RbCu₄As₂ (R3̄m, rhombohedral) (non-spin-polarized) was studied in r2SCAN, where its V/N equals 18.6 Å³/atom.
Within r2SCAN+U+rVV10, MnTiCl4 (P2/m) is found to have a calculated E_gap of 1.97 eV.
Within r2SCAN, HfNi₂OsB₂ (P6₂22, hexagonal) is found to have a V/N of 10.8 Å³/atom.
Within PBEsol+DMFT at 600 K, TiSBr (F4̄3m, cubic) (double counting: following, kelvin: 600) is found to have a smaller of the magnetic-ion shares of the valence and conduction band edge states in DMFT, taken as 0 when no gap exists or a wide band sets it of 0.0 %.
Within r2SCAN, PbCdO3 (Pnma) is found to have a net magnetization of 0.00 μB per atom.
Within r2SCAN+rVV10, elemental bismuth (C2/c, monoclinic) is found to have a V/N of 33.1 Å³/atom. When Bi (R-3m) is measured, the volume is 35.38 Å³/atom (diffraction).
NaFeS2 (P21/c) was studied in r2SCAN, where its calculated E_gap equals 1.26 eV.
Within r2SCAN+rVV10, Rb₃NbSe₂S₂ (Fmm2, orthorhombic) is found to have a ρ_calc of 3.53 g/cm^3, a decomposition energy ΔEd (compound minus competing phases) of 33 meV atom⁻¹ and an energy of cohesion of 3.98 eV per atom.
Within r2SCAN, Ca2CdWO6 (P21/c) is found to have a calculated E_gap of 3.43 eV.
Within r2SCAN, SrBeGeO4 (Cc) is found to have a ρ_calc of 4.35 g/cm^3, a decomposition energy ΔEd (compound minus competing phases) of 21 meV atom⁻¹ and an energy of cohesion of 5.61 eV per atom.
Within r2SCAN+D4, BiHgO₂Br (Pbcn, orthorhombic) is found to have a net magnetization of 0.00 μB per atom.
CoFeGaO₄ (P4₁22, tetragonal) was studied in r2SCAN+U (remark: the magnetic order is undecided), where its maximum atomic magnetic moment μ_max equals 4.00 μ_B, its μ_0M_s equals 1.27 T and its energy of the lowest non-ferromagnetic order relative to the ferromagnetic state equals 0.0 meV per magnetic atom. As measured, CoFeGaO4 (spinel, Fd-3m) has a saturation moment per atom of 0.439 μB (quenched).
Within r2SCAN+U, BaCr₂F₁₂ (R3̄, rhombohedral) (remark: the magnetic order is undecided) is found to have a net magnetization of 0.13 μB per atom.
CoNbF₆ (Fm3̄m, cubic) was studied in PBE, where its calculated E_gap equals 0.25 eV.
Ni3Al2Si5 (I4/mmm) (no spin) was studied in r2SCAN, where its calculated E_gap equals 0.00 eV.
HgBrCl (P2₁2₁2₁, orthorhombic) was studied in r2SCAN+rVV10, where its ΔHf equals -0.68 eV per atom.
Within r2SCAN+rVV10, Cs₂CuNbSe₄ (Fddd, orthorhombic) is found to have a ΔHf of -1.16 eV per atom.
ordered MgTe₀.₂₅Se₀.₅S₀.₂₅ (I4̄2m, tetragonal) was studied in DD-RSH-CAM with spin-orbit coupling, where its calculated E_gap equals 4.10 eV.
Ca₃Fe₂O₅ (P1, triclinic) was studied in r2SCAN+U, where its V/N equals 12.3 Å³/atom.
Within r2SCAN, potassamide (P2₁/m, monoclinic) is found to have a net magnetization of 0.00 μB per atom.
Within r2SCAN, CsCuF3 (Cmcm) (remark: the magnetic order is undecided) is found to have a net magnetization of 0.20 μB per atom.
ordered KTa₀.₇₅Nb₀.₂₅O₃ (R3̄m, rhombohedral) (compare: mixture) was studied in RPBE, where its volume calculated with the RPBE functional equals 15.56 Å³/atom and its formation energy computed using the RPBE functional equals -2.438 eV per atom.
CaPtO3 (R-3) was studied in vdW-DF3-opt2, where its ΔHf equals -1.73 eV per atom.
K₂Ba₂W₃O₁₂ (P1, triclinic) was studied in LDA, where its ΔHf equals -2.67 eV per atom.
Ba3InO4Cl (P-43m) was studied in r2SCAN, where its net magnetization equals 0.00 μB per atom.
LaCu₂Cd (R3̄m, rhombohedral) was studied in the learned potential PET-MAD, at its own relaxed structure and not DFT's, where its equilibrium volume predicted by a machine-learned interatomic potential equals 20.60 Å³/atom, its formation energy from a machine learning potential at its own optimized geometries equals -0.186 eV per atom and its MLIP energy above competing phases (MLIP-relaxed structures) equals 70 meV atom⁻¹.
NpPdAuGe₂ (I4̄m2, tetragonal) was studied in PBE, where its ρ_calc equals 11.67 g/cm^3, its decomposition energy ΔEd (compound minus competing phases) equals 46 meV atom⁻¹, its energy of cohesion equals 4.20 eV per atom and its D(EF) equals 0.78 per eV per atom.
Within r2SCAN, TiTaGaC (R3m, rhombohedral) is found to have a ρ_calc of 9.34 g/cm^3, an energy of cohesion of 6.52 eV per atom and a D(EF) of 0.30 per eV per atom.
Within r2SCAN, TlInTe2 (I-42d) is found to have a net magnetization of 0.00 μB per atom.
Cs₂NiSe₄ (C2/m, monoclinic) was studied in r2SCAN+rVV10, where its V/N equals 31.9 Å³/atom.
Within r2SCAN+U+rVV10, RbMnO2 (C2/m) is found to have a calculated minimum direct energy gap of 2.50 eV.
Mg₄Ir₄SiC (C2, monoclinic) (non-spin-polarized) was studied in r2SCAN, where its ΔHf equals -0.42 eV per atom.